alpha-cadmium diphosphide by Boltzmann equation in the hybrid HSE06 => off-diagonal share of the lattice thermal conductivity at 300 K in an HSE06 BTE calculation 0.52 %, κL,max/κL,min at 300 K (HSE06, BTE) 1.15, HSE06-BTE phonon thermal conductivity at 300 K, minimised over all directions 9.68 W m⁻¹ K⁻¹, average fractional linewidth Γ/ω at T = 300 K from the HSE06 phonon BTE 0.99 %, κl,avg (HSE06, T = 300 K) 10.2 W m⁻¹ K⁻¹; vs experiment: CdP2 (P43212): thermal conductivity 15 W/(m K) (single crystal, 300 K)
MgCd₃Te₄ (Amm2, orthorhombic) by r2SCAN+rVV10 => maximum directional lattice thermal conductivity at 300 K from the Boltzmann transport equation with r2SCAN 4.15 W m⁻¹ K⁻¹
corundum-type indium oxide by r2SCAN+rVV10 => magnetization M 0.00 μB per atom
Hf₃SiC (Cmcm, orthorhombic) by Ziman's formula (on r2SCAN's electron-phonon coupling, with PBEsol's spin-orbit correction) => (1/ρ)(dρ/dT) of the phonon-limited resistivity at 300 K in r2SCAN with any SOC correction 0.391 % per K
L-Mg₂NF by r2SCAN+rVV10 => E_f -2.06 eV/atom
Ir₂Au (P3̄m1, trigonal), (011̄1) face by DFT-r2SCAN => surface energy σ 1.73 J/m2
Mg4ZnO5 (I4/m) by DFT-HSE06 => atomic volume 9.4 Å³ per atom
CdAs2 (I4122) by r2SCAN+rVV10 => maximum directional lattice thermal conductivity at 300 K from the Boltzmann transport equation with r2SCAN 5.46 W m⁻¹ K⁻¹
RbIn₅S₈ (C2/m, monoclinic) by r2SCAN+rVV10 => atomic volume 23.6 Å³ per atom
La2GdSi2 (P4/mbm), (201) surface by DFT-r2SCAN => surface energy σ 1.02 J/m2
Sc₂AgSi₂ (P4/mbm, tetragonal), (100) face by DFT-PBEsol => work function φ 3.36 eV
InO (I4/mmm) by r2SCAN+rVV10 => maximum directional lattice thermal conductivity at 300 K from the Boltzmann transport equation with r2SCAN 26.11 W m⁻¹ K⁻¹
Ga₂SiTe (I4̄2d, tetragonal) by r2SCAN+rVV10 => E_f -0.18 eV/atom
Ga2TeS2 (I41md) by r2SCAN+rVV10 => low-frequency dielectric constant 8.6
Ti₃Sn₇O₂₀ (Cmmm, orthorhombic), (010) face by r2SCAN+rVV10 => ionization energy 7.61 eV
magnesium tantalate (Pbcn, orthorhombic) by DFT-HSE06 => low-frequency dielectric constant 17.4; vs experiment: MgTa2O6 (P42/mnm): static permittivity 28 (ceramic, 298 K)
HfZr₄N (C2/c, monoclinic), (111) face by DFT-r2SCAN => surface energy σ 1.91 J/m2
La3In5O12 (Ia-3d) by r2SCANh => calculated E_gap 3.56 eV
BiSnSbO₆ (P312, trigonal) by DFT-r2SCAN => magnetization M 0.00 μB per atom
Ta₄W₃ (I4/mmm, tetragonal) by DFT-r2SCAN => B0 243 GPa
bismuth sulfide (Pnma, orthorhombic) by AMSET (on HSE06's bands) => electron mobility in the photodiode 33.2 cm²/Vs, mobility μp of holes in the photodiode material 7.4 cm²/Vs
Mg₄ZrN₄ (P1̄, triclinic) by r2SCAN+rVV10 => E_f -1.15 eV/atom
MnAsO4 (P21/c) by r2SCAN+U, with HSE06's ε∞ => highest zone-centre phonon wavenumber with the longitudinal-optical (LO) correction 963 cm^-1, static birefringence 0.266
In₃GaSb₄ (P4̄3m, cubic) by HSEsol => calculated smallest direct band-gap energy Eg,dir 0.44 eV, calculated band gap with SOC 0.18 eV, D_calc 5.78 g/cm³, formation energy with respect to competing phases 11 meV per atom
Pr₂(CN₂)₃ (C2/m, monoclinic) by r2SCAN+rVV10 => atomic volume 14.3 Å³ per atom
cubic Laves phase ZrCo₂ by DFT-r2SCAN => largest site-resolved magnetic moment 1.39 μB, saturation magnetic polarisation Js 0.56 T, magnitude of the spin polarization at the Fermi level 33 %, magnetic energy difference ΔE = E_other − EFM (lowest-energy other order) 49 meV per magnetic atom
HfNbO₄ (I4₁md, tetragonal) by DFT-r2SCAN => D_calc 7.54 g/cm³, formation energy with respect to competing phases 87 meV per atom, atomisation energy per atom 7.24 eV/atom
orthorhombic lanthanum scandate by r2SCAN+rVV10 => atomic volume 13.2 Å³ per atom; vs experiment: volume 13.31 Å³/atom (diffraction)
garnet-type Sr₃Tm₂Ge₃O₁₂ by DFT-r2SCAN (remark: 4f moments left out) => magnetization M 0.00 μB per atom
Pb₂Ti₃O₈ (C2/m, monoclinic) by r2SCAN, of the electrons alone, at long wavelengths => birefringence 0.129, optical refractive index 2.391
Sb4As3 (R-3m) by r2SCAN+rVV10 => B0 42 GPa
CaMg2Bi2 (P-3m1), (10-11) surface by DFT-r2SCAN => surface energy σ 0.41 J/m2